C7H3ClN2O2 (P-1, no. 2), at 3 GPa
functional: r²SCAN+D3(BJ)
longest distance from H to its first shell of neighbours: 1.081 Å
change in volume: -14.07 %

Ru3RhCo6 (P3m1, no. 156), +4.5% [1-100] uniaxial strain
functional: DFT (PBEsol)
density of states within about 0.2 eV of the Fermi level: 1.098 states/eV per atom
spin polarisation near the Fermi level: -10.75 %
largest spin moment on one atom: 1.686 μB
energy relative to the unstrained cell: 32.95 meV/atom
uniaxial stress, positive in tension: 15.17 GPa

Ta6FeSb2 (P-62m, no. 189)
functional: PBEsol+DMFT
largest lasting moment of a d shell in the paramagnet: 0.153 μB
largest instantaneous moment of a d shell: 1.743 μB
mass enhancement of the quasiparticles: 1.049

Sr2Ca2SiGe (Imma)
functional: PBE0
calculated smallest direct gap: 1.638 eV

Mg3Y4Ag (P4/mmm), -0.5% biaxial strain in the (110) plane
functional: PET-OMat-S (machine-learned potential)
energy relative to the unstrained cell: 0.390 meV/atom
mean in-plane stress, positive in tension: -0.476 GPa

PbTiH4 (R-3m)
functional: DFT (PBEsol)
density of states within about 0.2 eV of the Fermi level: 0.305 states/eV per atom

SrNa2S2 (P-3m1, no. 164)
functional: DFT (PBEsol)
bulk modulus: 39 GPa

SbN3 (R3, no. 146)
functional: DFT (PBEsol)
lowest optical phonon at the zone centre (negative if imaginary): 207.1 cm⁻¹
onset of strong absorption (10 per μm): 1.693 eV
reflectance at 589 nm: 44.65 %
refractive index at 589 nm: 3.731
extinction coefficient at 589 nm: 2.140
refractive index at 193 nm: 1.827

NiCo6Al (P4/mmm)
functional: DFT (r2SCAN)
net moment: 1.38 μB per atom

Ta2MoSe2Te4 (P3m1, no. 156)
functional: r²SCAN+rVV10
lattice constant a: 3.557 Å
lattice constant c: 21.24 Å
density: 8.036 g/cm³
mean distance to the nearest neighbour: 2.714 Å

Mn2NiAl3 (P4/mmm, no. 123)
functional: DFT (PBEsol)
bulk modulus: 149 GPa

Al6N3As2P (Cm, no. 8)
functional: PET-MAD-S 1.6 (machine-learned potential)
remark: without LO-TO splitting
top optical phonon: 691 cm⁻¹

gallium tantalate (Cmmm, no. 65)
functional: MS2
calculated band gap: 2.32 eV
observed: GaTaO4 (P2/c): band gap 4.61 eV (powder, diffuse reflectance)

La2Ni3MnSi4 (P-4m2), on the lattice of La2Ni3MnGe4
functional: hybrid DFT (HSE06)
density of states within about 0.2 eV of the Fermi level: 0.397 states/eV per atom
largest spin moment on one atom: 4.214 μB

Sc4ZrFe5 (P4/mmm, no. 123)
functional: DFT (PBEsol)
elastic constant C12: 82.56 GPa
elastic constant C13: 80.81 GPa
elastic constant C33: 209.3 GPa
elastic constant C44: 45.90 GPa
Poisson's ratio (Hill average): 0.313
longitudinal speed of sound in a polycrystal: 5.662 km/s

RbAlSbH (P63mc, no. 186)
functional: HSEsol
volume: 26.8 Å³ per atom